HSE06 predicts that BaSiF6 (R-3m) has a computed band gap of 10.3 eV.
r2SCAN predicts that hexagonal Sb2 Ti3 W1 Zr3 (P-62m, hexagonal) (remark: the magnetic order is undecided) has a largest atomic moment of 0.46 μB, a magnetisation of 0.00 T, a size of the spin polarisation at Fermi level of 0.0 % and a lead of parallel spins over the best other order of -4 meV per magnetic atom.
PBEsol gives orthorhombic Al1 B1 Ge1 O4 (Pnma, orthorhombic) (compare: mixture) a band gap in PBEsol of 3.48 eV.
r2SCAN predicts that monoclinic Li2SO4·H2O (P21, monoclinic) has a density of 2.08 g/cm³, an energy above competing phases of -2 meV/atom and a cohesive energy of 4.24 eV/atom. Experimentally, Li2SO4·H2O (P21) has a density of 2.06 g/cm³ (given as specific gravity).
r2SCAN gives rhombohedral C1 Ti7 (R3m, rhombohedral) a formation energy of -0.2 eV per atom.
r2SCAN predicts that Cs3BO3 (Pbam) has a density of 4.77 g/cm³, an energy above competing phases of 6 meV/atom and a cohesive energy of 4.44 eV/atom.
r2SCAN+rVV10 predicts that hexagonal Ba1 P2 Pb2 (P63/mmc, hexagonal) has a net magnetic moment of 0.0 μB per atom.
HSE06 gives trigonal O6 Sb2 Zn1 (P-31m, trigonal) a computed band gap of 3.5 eV. In experiments on O6 Sb2 Zn1 (P42/mnm), the band gap is 3.31 eV (single crystal, 295 K, UV-vis absorption edge).
r2SCAN, from the optical spectrum gives monoclinic Te3 Zr1 (P21/m, monoclinic) (wavelength: 633, thickness: 10) a plasma energy of the free electrons of 3.83 eV.
r2SCAN+rVV10 predicts that SrY2Te4 (P2/m) has a volume of 36 Å³ per atom.
r2SCAN predicts that hexagonal Al1 Ir1 Sr2 (P-6m2, hexagonal) has a density of 4.78 g/cm³, a cohesive energy of 4.05 eV/atom and a states at Fermi level of 0.628 per eV per atom.
r2SCAN+rVV10 predicts that rhombohedral As2 K3 Tl3 (R32, rhombohedral) has a net magnetic moment of 0.0 μB per atom.
r2SCAN+rVV10 gives monoclinic Bi1 O4 P1 (C2/c, monoclinic) a volume of 12 Å³ per atom. Experiment gives Bi1 O4 P1 (P21/m) a volume of 13.44 Å³/atom (diffraction).
r2SCAN gives tetragonal Ag1 Te2 Tl1 (I-4m2, tetragonal) a formation energy of -0.1 eV per atom. In experiments on it, the formation enthalpy is -62.1 kJ/mol (298 K, EMF).
r2SCAN gives Re3BeAlSi4 (Cm) a density of 10.30 g/cm³ and a cohesive energy of 5.87 eV/atom.
r2SCAN predicts that hexagonal Ca2 Cu2 I1 (P63/mmc, hexagonal) has a net magnetic moment of 0.0 μB per atom.
r2SCAN, of the electrons alone, at long wavelengths predicts that orthorhombic Cu1 Hf1 Se3 Tl1 (Cmcm, orthorhombic) has a birefringence of 0.469 and a refractive index of 3.293.
r2SCAN gives Cu2O (Pn-3m) a bulk modulus of 127 GPa. As measured, Cu2O (Pn-3m) has a bulk modulus of 110 GPa (cuprite, low-temperature limit).
PET-MAD, in a cluster expansion on structures that the potential relaxed and DFT didn't gives Cr3Si-type Nb3Pt (pair: Nb Pt) a disordering temperature by a learned potential's cluster expansion of 3879 K, a share of antisites at 1000 K by a learned potential's cluster expansion of 0.4 % and an ordering energy by a learned potential's cluster expansion of 186 meV per atom.
r2SCAN gives cubic Ba1 Na1 O6 Si2 (Fm-3m, cubic) a net magnetic moment of 0.1 μB per atom.
a relaxation time of 10 fs in r2SCAN with spin-orbit coupling gives NdZnSbO (P4/nmm) (temperature: 600, doping: 20) a peak power factor with electrons at 600 K for 10 fs of 10.3 μW/(cm K²) and a peak power factor with holes at 600 K for 10 fs of 36.9 μW/(cm K²).
r2SCAN+rVV10 predicts that trigonal Br1 I1 Zr1 (P-3m1, trigonal) (temperature: 300) has a lattice thermal conductivity in r2SCAN with dispersion forces at 300 K in the best direction of 15.7 W/(m K), a lattice thermal conductivity in its worst direction at 300 K by the Boltzmann equation in r2SCAN of 1.06 W/(m K), a ratio of the lattice thermal conductivity in r2SCAN with dispersion forces at 300 K in the best direction to that in the worst of 14.8, a mean lattice thermal conductivity with one isotope of each element at 300 K by the Boltzmann equation in r2SCAN of 10.98 W/(m K), a mean width of the phonons, as a share of their frequency, in r2SCAN with dispersion forces at 300 K of 0.6 % and a share of the lattice thermal conductivity that is tunnelling between modes at 300 K by the Boltzmann equation in r2SCAN of 0.0 %.
r2SCAN predicts that tetragonal Cs1 Hg1 Nb1 Te4 (I-4, tetragonal) (remark: without LO-TO splitting) has a highest zone-center phonon frequency of 254 cm⁻¹.
Boltzmann equation in PET-MAD, on a structure that the potential relaxed and DFT didn't predicts that SrCa2I6 (P312) (temperature: 300) has a mean lattice thermal conductivity at 300 K by the Boltzmann equation in a learned potential of 0.58 W/(m K), a lattice thermal conductivity in its best direction at 300 K by the Boltzmann equation in a learned potential of 0.64 W/(m K), a lattice thermal conductivity in its worst direction at 300 K by the Boltzmann equation in a learned potential of 0.55 W/(m K), a ratio of the best direction's lattice thermal conductivity to the worst's at 300 K by the Boltzmann equation in a learned potential of 1.16, a mean lattice thermal conductivity with one isotope of each element at 300 K by the Boltzmann equation in a learned potential of 0.58 W/(m K) and a mean width of the phonons, as a share of their frequency, at 300 K by the Boltzmann equation in a learned potential of 3.7 %.